Measurements on AgCrP2S6 (P2/c) find an optical gap of 1.32 eV (300 K, absorption onset from transmission and reflection). monoclinic silver chromium thiophosphate (space group P2/c, #13) was studied in HSE, where its calculated Eg (direct) equals 2.35 eV.
trigonal Ag2HfTeO6 (space group P-31c, #163) was studied in HSE, where its calculated Eg (direct) equals 1.84 eV.
Within HSE, ZnHfN2 (space group P3m1) is found to have a calculated Eg (direct) of 3.73 eV.
Experimentally, CsSnCl3 (Pm-3m) has a band gap of 2.83 eV (cubic perovskite, powder, 300 K, UV-visible diffuse reflectance). cubic cesium tin chloride was studied in HSE, where its calculated Eg (direct) equals 1.14 eV.
Within HSE, rhombohedral Na3CuNb2Sb2O12 (space group R-3, #148) is found to have a calculated Eg (direct) of 1.34 eV.
Within HSE, BiAs3O6 (space group Pc) is found to have a calculated Eg (direct) of 4.76 eV, a calculated electronic band gap Eg with SOC included of 4.18 eV, a ρ of 5.03 g/cm^3 and a decomposition energy ΔEd (compound minus competing phases) of 10 meV per atom.
Within HSE, monoclinic RbMgBO3 (space group P2_1/c, #14) is found to have a calculated Eg (direct) of 5.86 eV.
Within HSE, tetragonal KZnGaP2 (space group I-4m2, #119) is found to have a calculated Eg (direct) of 0.84 eV and a calculated electronic band gap Eg with SOC included of 0.82 eV.